| crystal | symmetry | lab value | method | remark | result |
|---|---|---|---|---|---|
| chromium thorium nitride CrThN₂ | Pmmn | - | r²SCAN | - | maximum local magnetic moment 2.44 μ_B; saturation magnetisation μ_0M_s 0.00 T; abs(P(EF)) 0.00 %; min(E_non-FM) − EFM -370 meV per magnetic atom |
| L12 TiCo₃ | Pm-3m | - | r²SCAN | - | maximum local magnetic moment 1.33 μ_B; saturation magnetisation μ_0M_s 0.71 T; abs(P(EF)) 93 % |
| sodium chromium fluoride Na₆CrF₁₂ | P-1 | - | r²SCAN | the magnetic order is undecided | maximum local magnetic moment 1.03 μ_B; saturation magnetisation μ_0M_s 0.00 T |
| gadolinium bismuth oxide GdBi₄O₈ | Cm | - | r²SCAN | the magnetic order is undecided | maximum local magnetic moment 6.86 μ_B; saturation magnetisation μ_0M_s 0.00 T; abs(P(EF)) 0.00 %; min(E_non-FM) − EFM -3 meV per magnetic atom |
| titanium niobium carbide TiNb₄C₄ | I4/m | - | OFR2 | - | maximum local magnetic moment 0.11 μ_B; saturation magnetisation μ_0M_s 0.00 T; abs(P(EF)) 0.00 % |
| ZnFeCrO₄ spinel | Imma | - | r²SCAN+U | - | maximum local magnetic moment 4.00 μ_B; saturation magnetisation μ_0M_s 0.32 T; min(E_non-FM) − EFM -39 meV per magnetic atom |
| NiMnFeO4 | Imma | - | r²SCAN | - | maximum local magnetic moment 3.56 μ_B; saturation magnetisation μ_0M_s 0.16 T; abs(P(EF)) 100 %; min(E_non-FM) − EFM -244 meV per magnetic atom |
| iron cobalt germanide Fe₂Co₃Ge | P-3m1 | - | r²SCAN | - | maximum local magnetic moment 3.13 μ_B; saturation magnetisation μ_0M_s 1.84 T; abs(P(EF)) 69 %; min(E_non-FM) − EFM 99 meV per magnetic atom |
| indium selenide In₅Se₈ | P-42m | - | r²SCAN | the magnetic order is undecided | maximum local magnetic moment 0.16 μ_B; saturation magnetisation μ_0M_s 0.03 T; abs(P(EF)) 78 %; min(E_non-FM) − EFM 0.0 meV per magnetic atom |
| lutetium manganese silicide LuMnSi | Pnma | ordered moment 2.18 μB (for Mn, 2 K, neutron diffraction) | r²SCAN+rVV10 | - | maximum local magnetic moment 3.47 μ_B; saturation magnetisation μ_0M_s 0.00 T; abs(P(EF)) 0.00 %; min(E_non-FM) − EFM -126 meV per magnetic atom |
| double perovskite La₂NiPtO₆ | - | - | r²SCAN | - | maximum local magnetic moment 1.58 μ_B; saturation magnetisation μ_0M_s 0.00 T; min(E_non-FM) − EFM -6 meV per magnetic atom |
| Li4FeSbTe2O12 | P1 | - | r²SCAN | - | maximum local magnetic moment 3.87 μ_B; saturation magnetisation μ_0M_s 0.00 T; min(E_non-FM) − EFM -21 meV per magnetic atom |
| Tl2Mn3S6 | C2/m | - | r²SCAN | - | maximum local magnetic moment 3.62 μ_B; saturation magnetisation μ_0M_s 0.53 T; abs(P(EF)) 100 %; min(E_non-FM) − EFM 25 meV per magnetic atom |
| La4MgMo2O12 | P-1 | - | r²SCAN+U | - | maximum local magnetic moment 0.49 μ_B; saturation magnetisation μ_0M_s 0.00 T; min(E_non-FM) − EFM -1 meV per magnetic atom |
| MnCu4In | P63mc | ordered moment 4.5 μB (for Mn, at 22 K, by neutron diffraction) | r²SCAN | - | maximum local magnetic moment 4.20 μ_B; saturation magnetisation μ_0M_s 0.60 T; abs(P(EF)) 33 %; min(E_non-FM) − EFM 50 meV per magnetic atom |
| manganese iron germanide MnFe₅Ge₃ | P-31m | - | r²SCAN | - | maximum local magnetic moment 3.42 μ_B |